DFT results

| Crystal | Space group | Case | Theory | Result | measured |
|---|---|---|---|---|---|
| N-phase sodium niobium oxide | - | - | DFT-PBEsol | lattice constant a 5.489 Å; lattice constant c 13.72 Å; density 4.563 g/cm³; mean distance to the nearest neighbour 1.995 Å | a = 5.486, c = 13.73 Å (84 K, diffraction); NaNbO3 (lueshite, Pbcm): density 4.575 g/cm³ (X-ray density) |
| Ru3Co | P-6m2 | +1% biaxial strain in the (0001) plane | DFT-PBEsol | lattice constant a 2.686 Å; lattice constant c 8.230 Å; density 11.69 g/cm³; mean distance to the nearest neighbour 2.559 Å; shortest distance from Co to its first shell of neighbours 2.541 Å; longest distance from Co to its first shell of neighbours 2.686 Å | - |
| tetragonal zirconium oxide sulfide | - | - | DFT (r2SCAN) | lattice constant a 3.601 Å; lattice constant c 6.376 Å; density 5.596 g/cm³; mean distance to the nearest neighbour 2.381 Å; shortest distance from S to its first shell of neighbours 2.760 Å; longest distance from S to its first shell of neighbours 3.029 Å | ZrOS (phase not stated): density 4.87 g/cm³ |
| CuAu-ordered GaInP2 | P-4m2 | +1.6% biaxial strain in the (001) plane | DFT-PBEsol | lattice constant a 4.052 Å; lattice constant c 5.598 Å; density 4.453 g/cm³; mean distance to the nearest neighbour 2.431 Å; shortest distance from P to its first shell of neighbours 2.397 Å; longest distance from P to its first shell of neighbours 2.532 Å | - |